DFT results

Q: What does MS2 give for an ultrathin sheet of rhombohedral graphite (carbon) (R-3m, No. 166) (2 layers) (remark: doubtful)?
A: The E_vac − EF is 4.07 eV.
In experiments on C (graphene, P63/mmc), the work function is 4.34 eV (monolayer, film).

Task: estimate the PBEsol result for PdNiGe (P4/nmm) (remark: doubtful: it includes the strain energy of another functional's geometry).
Answer: formation enthalpy -0.50 eV per atom